DFT results

Crystal  Space group  Case  Functional  Remark  Result  observed
fcc Ar  Fm-3m  at 4.5 GPa  rVV10  doubtful  hole effective mass (harmonic mean over directions) 1.457 m₀  -
CsKTeSe  P3m1  uniaxial ε_[11-20] = +2.4%, ε_⊥ = 0  DFT-r2SCAN  -  hole effective mass (harmonic mean over directions) 1.832 m₀; strain energy 1.682 meV per atom; uniaxial stress σ (positive in tension) 0.535 GPa  -
CO2  Pa-3  -  HLE17  doubtful  hole effective mass (harmonic mean over directions) 6.904 m₀  -
Rb2MgCdF6 (rubidium magnesium cadmium fluoride)  Fm-3m  (001) in-plane biaxial strain of +1%  HLE16  doubtful  hole effective mass (harmonic mean over directions) 4.771 m₀  -
β-FeSi2  -  (100) in-plane biaxial strain of -3%  GLLB-SC  doubtful  hole effective mass (harmonic mean over directions) 0.913 m₀  unstrained FeSi2 (Cmce): hole mass 0.9 m_e (multi-band fit to Udono's measured conductivity)
Al4CO4  Cmc21  uniaxial ε_[001] = +1.5%, ε_⊥ = 0  r2SCAN+D4  doubtful  hole effective mass (harmonic mean over directions) 5.388 m₀  -
MgAg2SiTe3S  P1  -  DFT-PBEsol  -  hole effective mass (harmonic mean over directions) 0.270 m₀; Hill-averaged shear modulus G_H 14.64 GPa; VRH-averaged elastic modulus E 39.72 GPa; ν_VRH 0.357; polycrystalline longitudinal sound velocity 3.583 km s⁻¹  -
C5FeO5  C2/c  external pressure of 2 GPa  rVV10  doubtful  hole effective mass (harmonic mean over directions) 5.202 m₀  -
LaCuOS  P4/nmm  -  DFT-PBEsol  -  hole effective mass (harmonic mean over directions) 0.715 m₀  -
CaMgTi4O10  Amm2  +1% uniaxial strain along [001]  r2SCAN+D3(BJ)  -  hole effective mass (harmonic mean over directions) 2.354 m₀; strain energy 0.449 meV per atom; uniaxial stress σ (positive in tension) 1.046 GPa  -
C38H22  P21/c  at 2 GPa  DFT (LDA)  -  hole effective mass (harmonic mean over directions) 2.332 m₀  -
rock-salt BaO  Fm-3m  +3% shear strain between [001] and [110]  WC  doubtful  hole effective mass (harmonic mean over directions) 0.998 m₀  -
Ba2SiO4  P21/m  (100) in-plane biaxial strain of -3.6%  DFT (LDA)  doubtful  hole effective mass (harmonic mean over directions) 5.225 m₀  -
Al5B2P2As5  R3m  +3% biaxial (0001) strain at constant perpendicular cell length  DFT-r2SCAN  -  hole effective mass (harmonic mean over directions) 0.257 m₀; strain energy 21.27 meV per atom; direction-averaged in-plane stress σ_ip (positive for tension) 5.441 GPa  -
K2NiF4-type Ba2SnO4  -  +2% axial strain in the [110] direction  DFT-PBEsol  doubtful  hole effective mass (harmonic mean over directions) 1.766 m₀  -
Mg2PbSnTe4 (magnesium lead tin telluride)  P2/m  -  TASK  -  hole effective mass (harmonic mean over directions) 0.264 m₀  -